* TiPtS3Se (P3m1), +0.8% biaxial strain in the (0001) plane: rVV10 volume 20.6 Å³/atom
* L12 Pd3Sn (Pm-3m), +2% biaxial strain in the (110) plane: rSCAN volume 16.3 Å³/atom [expt.: unstrained Pd3Sn (Pm-3m): volume 15.71 Å³/atom (diffraction)]
* Ga3PSb2 (I-4m2), at 1.5 GPa: rMS-RPBEl volume 25.6 Å³/atom
* Ga3AlPAs3 (Amm2), +0.75% biaxial strain in the (001) plane: HSE06 volume 22.5 Å³/atom
* MoCuAl2 (P4/mmm): optB88-vdW volume 14.4 Å³/atom
* VWSe2Te2 (P3m1): SCAN+rVV10 volume 22.9 Å³/atom
* Al4NAs2Sb (I-4): LDA volume 19.6 Å³/atom
* ordered CdSn0.5Si0.5P2 (I-4), +2.4% (110) biaxial strain: PBEsol volume 23.6 Å³/atom